Calculated properties

## MgF₂ (#74)
PBE+D4 results
calculated largest spacing between adjacent energy levels near the Fermi level: 6.366 eV
calculated HOMO-LUMO energy gap ΔE_HL: 6.366 eV
expt.: MgF2 (P42/mnm): optical gap 11.8 eV (single crystal, approximate one-photon absorption edge)

## wurtzite CdTe, (101̄0) face, d_slab = 12.1 Å
HSE06@PBE results
electron affinity (EA): 3.91 eV
expt.: CdTe (cubic, F-43m): electron affinity 4.28 eV

## SnGe₅ (#156), neutral antisite Sn on the Ge sublattice (site 2 of 5), germanium-rich, 24 atoms/cell
DFT (r2SCAN) results
E_f: -0.11 eV

## Cd₃ZnS₃Se (#46)
hybrid DFT (HSE06) results
calculated largest spacing between adjacent energy levels near the Fermi level: 2.042 eV
calculated HOMO-LUMO energy gap ΔE_HL: 2.042 eV

## BaCu₂O₂ (#141)
rigid-ion Morse (force field) results
remark: doubtful: it relaxed to a cell whose proportions differ from the given one's by over 8%
V/N: 16.0 Å³/atom
expt.: volume 16.48 Å³/atom (diffraction)

## TlNaF₂ (#166), (112̄0) face, d_slab = 7.0 Å
HSE06@PBE results
E_vac − E_VBM: 6.15 eV

## Zn3CdO4 (P-43m)
revPBE results
harmonic mean of the directional hole effective masses: 0.230 m₀
excess enthalpy over a mechanical mixture of F4̄3m ZnO and F4̄3m CdO: 21.58 meV atom⁻¹

## MoSTe (#164), isolated sheet, 1 ML
DFT-LDA results
remark: doubtful
E_vac − E_VBM: 4.73 eV

## Hg3S2Se (C2)
PBE+D3(BJ) results
length of lattice vector a: 7.346 angstrom
b: 4.177 angstrom
c: 9.595 angstrom

## Ti4Si3Ge (Fmmm)
DFT-LDA results
DOS near E_F (about ±0.4 eV): 0.642 states/eV per atom

## L10 FePt, (110) face, d_slab = 3.8 Å
DFT-LDA results
magnetization M: 1.75 μB per atom

## BN (#216), (110) face, d_slab = 7.7 Å
DFT (PBE) results
calculated band gap: 2.45 eV
expt.: bulk BN (zincblende, F-43m): band gap 6.4 eV (300 K, indirect)

## HfZrS₃Se (#156), neutral missing S atom (site 3 of 6), 36-atom simulation cell, with respect to the elemental phases
PET-OMAD-S+D3(BJ) (machine-learned potential) results
E_f: 3.63 eV

## FeSi-type RuSi (#198), (001) face, d_slab = 11.7 Å
DFT (r2SCAN) results
surface energy per unit area: 2.28 J/m2

## MgCdSSe (#156), (112̄0) face, d_slab = 8.3 Å
DFT (r2SCAN) results
remark: doubtful: it includes the strain energy of another functional's geometry
surface energy per unit area: 0.46 J/m2

## rock salt CaSe (#225)
r²SCAN+D3(BJ) results
calculated band gap: 2.46 eV
expt.: band gap 3.85 eV (NaCl type, single crystal, 2 K, indirect, X conduction band to Gamma valence band)